DFT-PBE gives ZnMn2FeF8 (Immm) a volume of 13 A^3/atom. DFT-r2SCAN gives V3Os (Fm-3m) a volume of 13 A^3/atom. DFT-PBE gives Sr2ZnN2 (I4/mmm) a volume of 19 A^3/atom. When it is measured, the volume is 19.24 Å³/atom (diffraction). DFT-r2SCAN predicts that Cs2MnSe2 (Ibam) has a volume of 37 A^3/atom. In experiments on it, the volume is 36.33 Å³/atom (diffraction).